- monoclinic In2GaYN4 (space group Pm, monoclinic), -1% uniaxial strain along [001]: HSE06@PBE calculated smallest direct gap 1.684 eV
- Cu3VO4 (space group I-42m), +1% uniaxial strain along [100]: MACE-MPA-0 (machine-learned potential) energy relative to the unstrained structure 0.218 meV per atom, stress along the uniaxial loading direction (positive for tension) 0.559 GPa
- CsCl-type CsBr (space group Pm-3m), at 1 GPa: LDA m_e* 0.29 mₑ
- rhombohedral BaFe2HfO6 (space group R3, rhombohedral): SevenNet-l3i5 (machine-learned potential) polycrystalline shear modulus in the Voigt-Reuss-Hill approximation 47.03 GPa, polycrystalline Young's modulus (Hill) 123.3 GPa, C11 225.2 GPa, C12 93.54 GPa, C13 53.03 GPa, C33 157.6 GPa
- cubic CsPbF3, -0.75% biaxial strain in the (001) plane: GGA-PBEsol cell volume per atom 21.9 Å^3/atom; vs experiment: unstrained CsPbF3 (Pm-3m): volume = 21.77 Å³/atom (diffraction)
- cubic SrClI (space group F-43m, cubic): GGA-PBE (remark: doubtful) m_e* 0.33 mₑ
- monoclinic ordered MoS0.25Se0.75Te (space group Pm, monoclinic), -2.4% uniaxial strain along [010], other dimensions held: r2SCAN+rVV10 energy relative to the unstrained structure 7.129 meV per atom, stress along the uniaxial loading direction (positive for tension) -4.157 GPa
- monoclinic ScAlO3 (space group Cm, monoclinic), -0.75% biaxial strain in the (100) plane: PET-OMat-S+D3(BJ) (machine-learned potential) energy relative to the unstrained structure 0.865 meV per atom, avg. in-plane stress (+ = tension) -1.632 GPa